DFT results

Calculations on monoclinic Y₃Sc₄AlN₈ (Pm, No. 6) with PBE yield a calculated density of 4.862 g/cm³, a mean nearest-neighbor separation of 2.222 Å, a cell parameter a of 5.759 Å, a unit-cell parameter b of 3.256 Å, a cell parameter along the c axis of 10.80 Å and a β angle of the conventional unit cell of 99.17 degrees.
Calculations on monoclinic Ga₂Al₂GeO₈ (C2/m, No. 12) with MACE-MPA-0 (machine-learned potential) yield an enthalpy of formation of -2.4 eV atom⁻¹.
Calculations on trigonal GaAl₂PAs₂ (P3m1, No. 156) (uniaxial strain ε = -0.75% along [0001]) with PBE yield a me* of 0.09 m_e.
With GFN1-xTB (tight binding), we obtain for monoclinic WMo₂S₆ (Cm, No. 8) (-1.5% biaxial strain parallel to (001)) a V/N of 17 Å³/atom.
Calculations on orthorhombic TaVCN (Pmm2, No. 25) with PBEsol (remark: doubtful: it includes the strain energy of another functional's geometry) yield an enthalpy of formation of -0.9 eV atom⁻¹.
With PBE, we obtain for monoclinic YSc₃In₂N₆ (Cm, No. 8) (uniaxial strain ε = -1.5% along [100]) (remark: doubtful) a me* of 0.37 m_e.
Calculations on trigonal ordered Mg₀.₂₅Cd₀.₂₅Zn₀.₅S (P3m1, No. 156) (uniaxial strain ε = +1.5% along [112̄0]) with PBE+D3(BJ) yield a V/N of 22 Å³/atom.
With PBE+D3(BJ), we obtain for trigonal ordered Hf₀.₅Zr₀.₅SSe (P3̄m1, No. 164) (uniaxial strain ε = +1% along [11̄00]) a V/N of 23 Å³/atom.
With LDA, we obtain for orthorhombic ScCdInO₄ (Imma, No. 74) a hole conductivity effective mass (directional harmonic mean) of 2.181 m_e.
With PBEsol, we obtain for monoclinic SnGeSiO₆ (P2, No. 3) a V/N of 17 Å³/atom.
Calculations on monoclinic Sr₂HfRuO₆ (C2/m, No. 12) (+4.5% biaxial strain parallel to (001)) with vdW-DF-cx yield a mean density of states in a window of roughly ±0.2 eV centred on EF of 0.290 states/eV per atom, a degree of spin polarisation around EF of -93.24 % and a largest on-site spin moment of 1.379 Bohr magnetons.
With optB86b-vdW, we obtain for trigonal ordered In₀.₂₅Ga₀.₇₅Se₀.₅S₀.₅ (P3m1, No. 156) (under 2 GPa) a computed bandgap of 1.0 eV.
Calculations on orthorhombic CoPtCu₂Al₈ (C222, No. 21) with MACE-MPA-0 (machine-learned potential) (remark: without LO-TO splitting) yield a highest Γ-point phonon frequency of 331 cm^-1.
Calculations on monoclinic ordered In₀.₅Ga₀.₂₅Al₀.₂₅P (Cm, No. 8) (-1% biaxial strain parallel to (001)) with r2SCAN yield an εs of 11.
Calculations on hexagonal Nb₅N₆ (P6₃/mcm, No. 193) (uniaxial strain ε = +3.6% along [112̄0]) with PBEsol yield a V/N of 11 Å³/atom. Experiment gives unstrained Nb5N6 (P63/mcm) a volume of 11.02 Å³/atom (diffraction).
With PET-OMAD-S (machine-learned potential), we obtain for ZrW5N6 (P-31m) (+0.5% uniaxial strain along [1-100]) a strain energy of 0.321 meV per atom and an axial stress under uniaxial loading (tensile positive) of 1.979 GPa.
Calculations on hexagonal Na₆PBi (P6̄m2, No. 187) (+0.75% biaxial strain parallel to (0001)) with PBEsol yield a cell parameter a of 5.221 Å, a cell parameter along the c axis of 9.189 Å, a calculated density of 2.893 g/cm³, a mean nearest-neighbor separation of 2.952 Å, a minimum distance from Bi to its nearest neighbors of 3.014 Å and a first-shell Bi bond distance (max.) of 3.454 Å.
With r2SCAN, we obtain for HfNb6N7 (R-3m) a mean density of states in a window of roughly ±0.4 eV centred on EF of 0.433 states/eV per atom.
Calculations on CuPt-ordered GaP₀.₅As₀.₅ (R3m, No. 160) (-1% biaxial strain parallel to (0001)) with GFN1-xTB (tight binding) yield a lowest zone-center optical phonon frequency (negative if imaginary) of 58.49 cm^-1.
With PBEsol, we obtain for tetragonal MgLu₂O₄ (I4/mmm, No. 139) (keeping the MgLa₂O₄ lattice) a me* of 0.28 m_e.
Calculations on orthorhombic InAl₂N₃ (Cmc2₁, No. 36) (uniaxial strain ε = -0.75% along [001]) with PET-OMat-S (machine-learned potential) yield a strain energy of 0.489 meV per atom and an axial stress under uniaxial loading (tensile positive) of -1.690 GPa.
With WC, we obtain for TaWCN (R3m) a computed bandgap of 0.0 eV.
With SevenNet-l3i5 (machine-learned potential), we obtain for rock-salt LaTe (Fm3̄m, No. 225) a shear modulus (VRH average) of 13.48 GPa, a Young's modulus (Voigt–Reuss–Hill average) of 37.26 GPa, a C11 of 128.2 GPa, a C12 of 15.08 GPa, a C44 of 1.94 GPa and a Poisson's ratio (Hill) of 0.382.
Calculations on tetragonal WSi₂ (I4/mmm, No. 139) (uniaxial strain ε = -2% along [001]) with PBEsol yield a computed bandgap of 0.0 eV. Measurements on WSi2 (hexagonal, P6222) find a band gap of 0.4 eV (film, from temperature dependence of resistivity, resistivity versus temperature).